Calculated properties

formula; symmetry; system; expt.; functional; remark; result
HfTiGe2O8; I-4; 1 + 1 superlattice; -; r2SCAN meta-GGA; doubtful; directionally averaged hole effective mass (harmonic mean) 1.561 m₀
BaTiS3; Pm-3m; -; -; WC; -; electronic density of states near the Fermi level (within about 0.4 eV) 0.280 states/eV per atom
ZnHfO3; #161; -; -; HSE06 hybrid DFT; doubtful: two programs disagree under PBEsol; c lattice constant 14.30 Å
AlB2-type MgB2; P6/mmm; -; -; r2SCAN+rVV10; -; electronic density of states near the Fermi level (within about 0.4 eV) 0.214 states/eV per atom
BaMgSbH; #129; -; -; HSE06 hybrid DFT; -; enthalpy of formation -0.8 eV atom⁻¹
Ti2W2C3; #12; -; -; PBEsol+DMFT; -; "largest persistent d-electron local moment in the paramagnet 0.000 μ_B; largest equal-time local magnetic moment of any d shell 1.528 μ_B; quasiparticle mass enhancement 1.028"
zinc-blende GaN; #216; -; electronic permittivity 5.3 (zincblende, 300 K), refractive index 2.349 (β, cubic, single crystal, at 500 nm, 298 K); DFT (PBEsol); -; "mean electronic dielectric constant ε∞ 5.966; mean long-wavelength refractive index 2.442; birefringence (ne − no) 0.000"
BaSrAg4Pd2; #12; m/n superlattice, m = 2, n = 2; -; r2SCAN meta-GGA; -; volume per atom 23 A^3/atom
BaGaSnH; #156; -; -; DFT (PBEsol); -; enthalpy of formation -0.6 eV atom⁻¹
Sc4AuCuAgCd; #160; m/n superlattice, m = 1, n = 1; -; SevenNet-0 (machine-learned potential); -; bulk modulus K 81 GPa
PbAt2; -; free-standing 2D crystal, double layer, interlayer rotation 180°, At–At eclipsed across the interface; -; rev-vdW-DF2; -; computed E_gap 1.8 eV
Ti2Ru3BiSb; #160; m/n superlattice, m = 1, n = 1; -; MVS; -; directionally averaged hole effective mass (harmonic mean) 0.629 m₀
AlGaB2N3Sb; #160; m/n superlattice, m = 2, n = 2; -; GAM; doubtful: differences from other cells or methods may come from unequal k-meshes, smearings or other settings; electronic density of states near the Fermi level (within about 0.4 eV) 0.117 states/eV per atom
CrAs2; #194; -; -; DFT-LDA; -; volume per atom 16 A^3/atom
Zr4NiCo; I422; -; -; MN12-L; -; electronic density of states near the Fermi level (within about 0.4 eV) 1.120 states/eV per atom
HfZrGa2Sn4; Cmme; 2 + 2 superlattice; -; DFT-LDA; -; electronic density of states near the Fermi level (within about 0.4 eV) 0.599 states/eV per atom
KInO2; #194; -; -; DD-RSH-CAM; -; computed E_gap 5.0 eV
BaLi2Ga; #166; -; -; r2SCAN meta-GGA; -; enthalpy of formation -0.2 eV atom⁻¹
1T-PdSe2; -; -; -; HSE06+D3(BJ); -; "electronic density of states near the Fermi level (within about 0.4 eV) 0.293 states/eV per atom; Voigt–Reuss–Hill shear modulus 37.18 GPa; VRH-averaged elastic modulus E 97.19 GPa; second-order elastic constant C11 177.4 GPa; second-order elastic constant C12 69.51 GPa; second-order elastic constant C13 56.92 GPa"
alpha-AgGaO2; #166; -; -; DFT (PBEsol); -; conduction-band effective mass 0.33 m₀
Sc4SnGeS2; P2/c; 2 + 2 superlattice; -; PET-MAD-S 1.6 (machine-learned potential); -; volume per atom 20 A^3/atom
ordered GeSe0.5Te0.5; -; free-standing 2D crystal, double layer, 180° relative rotation, Se over a deeper Ge site; -; HSE06 hybrid DFT; doubtful: the run may have ended in a false, metastable or unconverged electronic or spin state; work function 3.1 eV
Sr4SeSTe2; #25; -; -; PET-OMat-S (machine-learned potential); -; Debye characteristic temperature from elastic data 237.0 K
Mn2Ir5Rh5; #51; m/n superlattice, m = 2, n = 2; -; MACE-MPA-0 (machine-learned potential); -; enthalpy of formation -0.1 eV atom⁻¹
LaCeCu2Si2; #187; m/n superlattice, m = 2, n = 2; -; r2SCAN meta-GGA; doubtful: it includes the strain energy of another functional's geometry; enthalpy of formation -0.6 eV atom⁻¹
ordered LaGe0.25Si0.75; #25; -; -; WC; -; electronic density of states near the Fermi level (within about 0.4 eV) 0.820 states/eV per atom
chalcopyrite CuInSe2; I-42d; -; formation enthalpy -200 kJ/mol; N12; -; enthalpy of formation -0.4 eV atom⁻¹
CdZn5Se6; #146; -; -; DFT (PBEsol); -; directionally averaged hole effective mass (harmonic mean) 0.246 m₀
AgCuAuBr4; #82; -; -; DFT (PBEsol); -; volume per atom 26 A^3/atom
Ti3Pt; #221; -; Ti3Pt (Pm-3n): band gap 0 eV (a metal, no gap); HSE06 hybrid DFT; -; computed E_gap 0.0 eV
HfFeZn4; #216; -; -; SevenNet-0 (machine-learned potential); -; enthalpy of formation 0.0 eV atom⁻¹
TbYCuInC; #47; m/n superlattice, m = 3, n = 3; -; r2SCAN meta-GGA; -; "electronic density of states near the Fermi level (within about 0.4 eV) 0.741 states/eV per atom; near-EF spin polarization -14.82 %; highest spin moment of any atom 5.938 μ_B"